First-principles data

| Compound | Space group | Case | Theory | Remark | Result | expt. |
|---|---|---|---|---|---|---|
| orthorhombic iron disilicide | - | point defect Nb_Fe (site 2 of 2), substituted fraction x = 1/16 | MS-PBEl | - | total spin magnetic moment of the cell 1.001 μB; highest spin magnetic moment among all atomic sites 0.401 μB | - |
| AlCa₂GeAs | #2 | point defect Si_As, substituted fraction x = 1/6 | DFT-HSE06 | - | substitution energy E_sub 2.7 eV | - |
| intermetallic PtAg₅ | #189 | - | DFT-PBEsol | - | ΔH_f 0.0 eV/atom | - |
| CoNi5 | P-6m2 | (11-20) surface, 4.9 Å film | DFT-PBEsol | - | surface formation energy 2.8 J m⁻² | - |
| Cs2PbCl2At2 | I4/mmm | neutral Cl vacancy, 35-atom cell | DFT-HSE06 | - | computed widest band gap in the vicinity of the Fermi level 1.529 eV; computed occupied-unoccupied gap 0.918 eV; total spin magnetic moment of the cell 1 μB; highest spin magnetic moment among all atomic sites 0.137 μB | - |
| SrBaSO | #119 | - | MACE-MPA-0+D3(BJ) (machine-learned potential) | - | maximum phonon frequency at Γ (simulation cell) 363.7 cm⁻¹ | - |
| Sc₃Pt₇Si₄ (scandium platinum silicide) | #2 | point defect Zr_Sc (16-fold site), substituted fraction x = 1/6 | DFT-PBEsol | - | density of states within about 0.4 eV of the Fermi energy 0.498 states/eV per atom | - |
| LTO NiLa₂O₄ | - | point defect Ba_La, x_Ba = 12.5% | PBE0 | doubtful: the run may have ended in a false, metastable or unconverged electronic or spin state | computed widest band gap in the vicinity of the Fermi level 0.648 eV; computed occupied-unoccupied gap 0.000 eV | undoped NiLa2O4 (Cmce): band gap 4.0 eV (charge-transfer gap from optical and X-ray absorption spectra) |
| LiCl | F-43m | neutral Cl vacancy, 54-atom cell | DFT-HSE06 | - | computed widest band gap in the vicinity of the Fermi level 4.602 eV; computed occupied-unoccupied gap 1.497 eV; total spin magnetic moment of the cell 1 μB; highest spin magnetic moment among all atomic sites 0.038 μB | undoped LiCl (Fm-3m): band gap 9.4 eV |
| intermetallic VRuCoGa(110) surface | #216 | thickness t = 4.1 Å | DFT-PBEsol | - | net magnetic moment μ 0.0 μB per atom | - |
| intermetallic Pt₂CoRu₅Al₈ | #139 | - | DFT-r2SCAN | - | density of states within about 0.4 eV of the Fermi energy 0.449 states/eV per atom; E_mix (ref. PtCo₃Al₄ and PtRu₃Al₄, both P4/mmm) -15.58 meV per atom | - |
| LiCa2NSe | P4/mmm | Ge substituting for N, 1 in 8 | PBEsol+D3(BJ) | doubtful | total spin magnetic moment of the cell 0.333 μB; highest spin magnetic moment among all atomic sites 0.138 μB | - |
| cinnabar-type cadmium telluride | - | point defect Ca_Cd, substituted fraction x = 1/12 | DFT-r2SCAN | - | substitution energy E_sub -2.3 eV | - |
| Ga₂AlAs₃ (gallium aluminum arsenide) | #9 | point defect C_As (site 3 of 3), substituted fraction x = 1/24 | DFT-r2SCAN | - | length of lattice vector a 11.84 angstrom; b-axis length 6.884 angstrom; c-axis lattice parameter 7.642 angstrom; ⟨d⟩ from the doped site to its 4 NNs 2.030 angstrom; relative change in mean atomic volume -2.565 % | - |
| intermetallic RuIrCo | #107 | point defect Pd_Ru, substituted fraction x = 1/9 | PBEsol+DMFT | - | largest long-lived d-shell local moment in the paramagnetic state 0.586 μB; largest equal-time local magnetic moment of any d shell 1.612 μB | - |
| Ba₂WO₅ (barium tungsten oxide) | #62 | point defect Co_W, substituted fraction x = 1/4 | DFT-r2SCAN | - | length of lattice vector a 7.365 angstrom; b-axis length 5.704 angstrom; c-axis lattice parameter 11.46 angstrom; ⟨d⟩ from the doped site to its 6 NNs 1.875 angstrom; relative change in mean atomic volume -1.908 % | - |
| BaSrGe2N4 | I-4 | - | MACE-MPA-0 (machine-learned potential) | - | V/N 15 A^3/atom | - |
| Ba8Pd3P | R-3m | - | DFT-PBEsol | - | density of states within about 0.4 eV of the Fermi energy 0.790 states/eV per atom | - |
| AuAgRbCsSSe | #1 | - | mBJ | doubtful: the cells may differ in a second way, such as a distortion that only some of them made, so their differences needn't come from the stated change | computed band gap 2.8 eV | - |
| ordered In₀.₄Al₀.₆N | #119 | neutral point defect Al_In, 50 atoms/cell | DFT-r2SCAN | - | average displacement of first-nearest-neighbor atoms away from the defect site -0.211 angstrom; maximum host-atom displacement 0.211 angstrom | - |
| Mg3CdSn2O8 | C2/m | neutral Mg vacancy (4-fold site), 28-atom cell, from the pure elements | TPSS | doubtful: it includes the strain energy of another functional's geometry | formation energy E_f 8.2 eV | - |
| SrSn₂As₂ (strontium tin arsenide) | #166 | (112̄0) slab, thickness t = 4.2 Å | DFT-HSE06 | - | computed minimum direct band gap 0.503 eV | - |
| Cs₂PdH₂ (cesium palladium hydride) | #139 | neutral point defect V_Cs, 25-atom supercell, referenced to the pure elements | DFT-r2SCAN | - | formation energy E_f 1.8 eV | - |
| intermetallic FeCo₂PdNi₄ | #115 | - | r²SCAN+rVV10 | - | density of states within about 0.4 eV of the Fermi energy 0.776 states/eV per atom; spin polarisation near the Fermi level -64.75 %; highest spin magnetic moment among all atomic sites 3.050 μB | - |